Simulation summary

crystal & space group & system & functional & remark & result & experiment \\
\hline
LaPd4Ga & Cmmm & Pb substituting for Ga, 1 in 6 & SevenNet-0 (machine-learned potential) & - & substitution energy E$_{sub}$ 1.22 eV & - \\
C1 N1 Ti2 & P$\bar{1}$ & - & HISS & - & density of states within about 0.4 eV of the Fermi energy 0.240 states/eV per atom & - \\
Si8 Ta6 Ti3 Zr1 & P1 & - & MACE-MPA-0 (machine-learned potential) & - & volume 16.1 Å3/atom & - \\
Nb1 S6 Se4 Sn4 & P3m1 & Bi replacing Se (site 3 of 4), 1 out of 12 & r²SCAN & doubtful: it includes the strain energy of another functional's geometry & substitution energy E$_{sub}$ 1.50 eV & - \\
Ni1 Pt1 (001) surface & I4$_1$/amd & t$_{film}$ = 9.5 Å & DFT-LDA & - & γ$_{surf}$ 2.64 J/m^2 & - \\
Hg1 S2 Zr1 (11$\bar{2}$0) surface & R$\bar{3}$m & t$_{film}$ = 5.4 Å & GW (G0W0@r²SCAN) & - & theoretical direct band gap 2.814 eV & - \\
Ca1 O6 Sr1 Ti2 & I$\bar{4}$2m & neutral Ti vacancy, 40-atom supercell & PBEsol+U & - & theoretical max. energy gap near E$_F$ 2.387 eV; theoretical gap between the highest occupied and lowest unoccupied levels 0.000 eV & - \\
Fe1 Mn6 Pt1 & P4/mmm & Cu replacing Mn (next to 2 Fe, 8 Mn and 2 Pt), 1 out of 24 & r²SCAN & - & density of states within about 0.4 eV of the Fermi energy 1.237 states/eV per atom; spin polarization near the Fermi level 17.22 %; net spin magnetization integrated over the cell 72.11 Bohr magnetons; maximum local spin moment 3.206 Bohr magnetons & - \\
RaSb2O6 & P-31m & - & r²SCAN & - & lattice parameter along the a axis 5.338 angstrom; c-axis lattice parameter 5.993 angstrom & - \\
Co1 Li17 O18 & Cm & close dopant pair & r²SCAN+rVV10 & doubtful: the cells may differ in a second way, such as a distortion that only some of them made, so their differences needn't come from the stated change & pairwise interaction energy ΔE$_{int}$ (positive = repulsive) -3.661 eV & - \\
RbZn2BO3Br2 & R32 & Hg substituting for Zn, 1 in 8 & HSE & - & lattice parameter along the a axis 5.019 angstrom; c-axis lattice parameter 30.09 angstrom; doped-site bond distance d$_{avg}$, averaged over the 3 nearest neighbours 2.242 angstrom; change in average atomic volume 1.992 % & - \\
Al2 As1 In2 Sb3 & Pm & neutral Sb vacancy (site 2 of 3), 32-atom cell, μ$_i$ = μ$_i$(pure element) & OFR2 & doubtful: it includes the strain energy of another functional's geometry & E$_{form}$ 2.29 eV & - \\
Co2 Ga8 Mn1 (110) surface & Cmmm & t$_{film}$ = 6.4 Å & HSE & doubtful: it includes the strain energy of another functional's geometry & γ$_{surf}$ 1.11 J/m^2 & - \\
Zr3RuZn2 & P4/mmm & - & r²SCAN & - & density of states within about 0.4 eV of the Fermi energy 0.478 states/eV per atom; Voigt–Reuss–Hill shear modulus 55.44 GPa; Hill Young's modulus E$_H$ 146.3 GPa; second-order elastic constant C$_{11}$ 204.7 GPa; second-order elastic constant C$_{12}$ 105.2 GPa; second-order elastic constant C$_{13}$ 108.3 GPa & - \\
C2 Pt1 V5 & Immm & - & GGA-PBEsol & - & bulk elastic modulus 262 GPa & - \\
NbNi9Si2 & P4/mmm & Sb substituting for Si, 1 in 8 & N12 & - & density of states within about 0.4 eV of the Fermi energy 0.546 states/eV per atom & - \\
Al1 Fe4 Si2 V1 & R$\bar{3}$m & Ta replacing vanadium, 1 out of 4 & r²SCAN & - & lattice parameter along the a axis 3.943 angstrom; c-axis lattice parameter 19.36 angstrom; doped-site bond distance d$_{avg}$, averaged over the 8 nearest neighbours 2.448 angstrom; change in average atomic volume 1.671 % & - \\
Au1 Cu1 Sn1 & F$\bar{4}$3m & neutral Sn-on-Au antisite, 24-atom supercell & DFT-LDA & - & density of states within about 0.4 eV of the Fermi energy 0.364 states/eV per atom & - \\
Cu1 Sb2 U1 & P4/nmm & - & N12 & - & density of states within about 0.2 eV of the Fermi energy 1.564 states/eV per atom; spin polarization near the Fermi level 81.99 %; maximum local spin moment 2.310 Bohr magnetons & - \\
MgCo4Ga3 & R-3m & (11-20) surface, 6.1 Å film & r²SCAN & - & density of states within about 0.2 eV of the Fermi energy 0.477 states/eV per atom; spin polarization near the Fermi level -12.35 %; maximum local spin moment 1.485 Bohr magnetons & - \\
Mg1 S2 Se1 Zn2 & Cm & neutral Zn vacancy (next to 2 S and 2 Se), 36-atom supercell & r²SCAN & - & net spin magnetization integrated over the cell 2 Bohr magnetons; maximum local spin moment 0.353 Bohr magnetons & - \\
Cl4 O1 Os1 Tl1 & C2/m & freestanding sheet, 1 ML & DFT-LDA & - & E$_{vac}$ − E$_F$ 6.45 eV & - \\
Ba1 Eu2 Ni1 O5 & Immm & La replacing Ba, 1 out of 4 & HSE & doubtful & net spin magnetization integrated over the cell 57 Bohr magnetons & - \\
O1 V1 & P4/nmm & - & GGA-PBEsol & - & volume 8.7 Å3/atom & O1 V1 (Fm-3m): volume 8.74 Å³/atom (diffraction) \\